| Crystal | Symmetry | Functional | Result | measured |
|---|---|---|---|---|
| BaSrHfO4 | Pnma | HSEsol | calculated band-gap energy 5.24 eV | - |
| Cd2SnBi2 | P-3m1 | r²SCAN | ΔEf 0.07 eV per atom | - |
| AuCu3-type USn3 | - | r²SCAN | average volume per atom 25.5 A^3/atom | volume = 24.38 Å³/atom (diffraction) |
| AlICl6 | P21 | HSE06 | calculated direct band gap 3.46 eV | - |